Computed values

At the r2SCAN-L level, TiMoIr3Co3 (space group P-4m2) shows an atomic volume of 13.1 Å^3/atom.

At the HSE06 hybrid DFT level, NiCuAg$_{2}$ (space group C2/m) (remark: doubtful: the cell isn't fully relaxed) shows a theoretical E$_{gap}$ of 0.00 eV.

At the HSE06 hybrid DFT level, La$_{6}$CuAuGa$_{4}$ (space group I4/mmm) shows a theoretical E$_{gap}$ of 0.00 eV.

According to r2SCAN meta-GGA, RbScGeBr$_{2}$Cl$_{4}$ (space group C2) has a mean Cl–neighbor distance (2 nearest neighbors) of 2.578 Å and a mean Br–neighbor distance (2 nearest neighbors) of 2.736 Å.

According to r2SCAN meta-GGA, L12 TiCo3 (space group Pm-3m) (-3.6% biaxial strain in the (111) plane, other dimensions held) (remark: doubtful) has a mean NN distance of 2.444 Å, a minimum first-shell distance around Ti of 2.444 Å and a longest Ti–X distance (X = first-shell neighbor) of 2.506 Å.

At the r2SCAN+D3(BJ) level, ZrTi2Se6 (space group R-3) shows an atomic volume of 23.1 Å^3/atom.

At the r2SCAN meta-GGA level, anticotunnite Li$_{2}$O (remark: without LO-TO splitting) shows a top zone-centre optical mode of 687 1/cm. As measured, Li2O (antifluorite, Fm-3m) has a highest zone-centre phonon of 520 cm⁻¹ (powder, Raman spectroscopy).

According to DFT (PBEsol), Al3GaO4 (space group P1) (+2.4% uniaxial strain along [001]) has a minimum optical phonon frequency ω$_{min}$ at the Γ point (imaginary modes negative) of 145.8 1/cm, an average high-frequency dielectric constant of 4.319 and a long-wavelength refractive index n$_{∞}$ averaged over polarisation directions of 2.078.

At the DFT (PBEsol) level, CuPdAs (space group P4/nmm) shows a ρλ product along [001] of 10.82 10⁻¹⁶ Ω m².

At the r2SCAN meta-GGA level, YLuNi$_{2}$Sb$_{2}$ (space group P$\bar{4}$m2) shows an average lattice thermal conductivity at 300 K of 6.490 W/m-K, a κ$_{lat}$ ⊥ c at 300 K of 6.553 W/m-K, a lattice thermal conductivity κ$_{L}$ along c at 300 K of 6.365 W/m-K and a mean κ$_{lat}$ of the monoisotopic crystal at T = 300 K of 6.596 W/m-K.

According to PET-MAD-S 1.6+D3(BJ) (machine-learned potential), In$_{3}$GaTe$_{2}$Se$_{2}$ (space group R3m) has a G$_{H}$ of 15.45 GPa, an E$_{Hill}$ of 39.07 GPa, an elastic stiffness coefficient c$_{11}$ of 65.40 GPa, an elastic stiffness coefficient c$_{12}$ of 21.03 GPa, an elastic stiffness coefficient c$_{13}$ of 12.94 GPa and an elastic stiffness coefficient c$_{33}$ of 36.96 GPa.

According to r2SCAN meta-GGA, SrAgSi$_{3}$ (space group I4mm) (on the lattice of SrAgGe3) has an electronic density of states near the Fermi level (within about 0.2 eV) of 0.250 states/eV per atom, an intraband plasma frequency ω$_{p}$ (isotropic average) of 5.082 eV, an intraband plasma frequency ω$_{p}$ (E ∥ ab) of 6.022 eV, an unscreened plasma frequency along c of 2.222 eV, a (ρλ)_avg over directions of 18.85 10⁻¹⁶ Ω m² and a ρλ figure of merit for basal-plane transport of 13.82 10⁻¹⁶ Ω m².

According to SevenNet-0 (machine-learned potential), Zn$_{2}$InGa$_{3}$O$_{8}$ (space group R$\bar{3}$m) has an elastic stiffness coefficient c$_{44}$ of 52.54 GPa, a Hill-averaged Poisson ratio of 0.333, a polycrystalline longitudinal sound velocity of 6.284 km s⁻¹, an aggregate shear-wave velocity V$_{S}$ of 3.143 km s⁻¹ and a θ$_{D}$ from the mean sound velocity of 465.9 K.

At the DFT-LDA level, CaIr$_{2}$SiP (space group I4mm) shows an E$_{f}$ of -0.97 eV/atom.

According to MS1, HfTe2 (space group C2/m) has an electronic density of states near the Fermi level (within about 0.4 eV) of 0.245 states/eV per atom.

At the HSE06 hybrid DFT level, BaAg$_{2}$SnS$_{4}$ (space group I222) shows a theoretical smallest direct gap of 2.094 eV.

At the HSE06 hybrid DFT level, SrCaLa$_{4}$C$_{2}$Sn$_{2}$ (space group I4/mmm) shows an incompressibility of 59 GPa.

At the DFT-LDA level, ScTiAl$_{6}$ (space group Fm$\bar{3}$m) shows an atomic volume of 15.7 Å^3/atom.

According to r2SCAN meta-GGA, ScTiInAl (space group I4/mmm) (on the lattice of ZrScInAl) (remark: without LO-TO splitting) has a top zone-centre optical mode of 289 1/cm.

At the r2SCAN+SOC level, La$_{3}$YLu$_{2}$Se$_{3}$S$_{3}$ (space group Cm) shows an E$_{f}$ of -2.21 eV/atom.

According to HSE06 hybrid DFT, Mg$_{2}$CdZn$_{2}$Se$_{5}$ (space group I$\bar{4}$m2) has a theoretical smallest direct gap of 2.551 eV, a hole effective mass m$_{h}$* harmonically averaged over directions of 0.400 m_e, a G$_{H}$ of 20.67 GPa, an E$_{Hill}$ of 55.00 GPa, an elastic stiffness coefficient c$_{11}$ of 87.99 GPa and an elastic stiffness coefficient c$_{12}$ of 27.79 GPa.

According to HSE06 hybrid DFT, Sc$_{2}$ZrGa (space group Pmmm) has an electronic density of states near the Fermi level (within about 0.2 eV) of 0.869 states/eV per atom and a Fermi velocity averaged over the Fermi surface of 2.400 10⁵ m/s.

According to r2SCAN+D3(BJ)-ATM, Rb$_{2}$CuAgZn$_{2}$Se$_{4}$ (space group C2/m) (-2.4% uniaxial strain along [100]) has a theoretical E$_{gap}$ of 2.13 eV.

At the r2SCAN meta-GGA level, Na$_{2}$LaBiS$_{4}$ (space group P2/m) (+1.5% uniaxial strain along [100]) shows a longest La–X distance (X = first-shell neighbor) of 2.900 Å and a mean lateral strain ε$_{lat}$ of -0.299 %.